First-principles data

Crystal & Space group & System & experimental value & Theory & Result \\
\hline
InAl2GaBAs5 & Cm & +1% biaxial strain in the (001) plane & - & revPBE0 & calculated direct gap E_g,dir 2.099 eV \\
SnIn2MgAs4 & I-42m, #121 & - & - & SCAN+rVV10 & calculated direct gap E_g,dir 0.454 eV \\
Ca3NF3 & Pm-3m, #221 & - & - & vdW-DF3-opt2 & calculated direct gap E_g,dir 1.944 eV \\
TlTeS & P1, #1 & - & - & HSE06 & calculated direct gap E_g,dir 1.655 eV; hole conductivity effective mass (directional harmonic mean) 0.404 m_e \\
CaHOI & P6_3mc, #186 & at 1.5 gigapascals & - & evGW0@PBEsol & calculated direct gap E_g,dir 5.519 eV \\
orthorhombic barium indate & - & +1.2% [100] uniaxial strain & Ba2In2O5 (Ima2): optical gap = 2.94 eV (at an unstated temperature, by diffuse reflectance spectroscopy, on a polycrystal) & LDA & calculated direct gap E_g,dir 0.829 eV \\
KSnH & Ama2 & -1% biaxial strain in the (001) plane & - & MN15-L & calculated direct gap E_g,dir 0.298 eV \\
CuLi5O4 & C2/m, #12 & - & - & HSE06 & calculated direct gap E_g,dir 3.112 eV \\
Pb2ScNbO6 (lead scandium niobate) & P4/mmm, #123 & - & Pb2ScNbO6 (alloy, Pm-3m): band gap = 3.2 eV (optical absorption edge) & HSE06 & calculated direct gap E_g,dir 2.457 eV \\
Ga2AlCu3O6 & C2/m, #12 & - & - & HSE06 & calculated direct gap E_g,dir 2.808 eV \\
CdMg2O3 & Pmmm, #47 & - & - & r2SCANh & calculated direct gap E_g,dir 3.150 eV \\
Be4NaP3 & R-3m, #166 & in the NaBe4As3 lattice & - & HSE06 & calculated direct gap E_g,dir 2.640 eV \\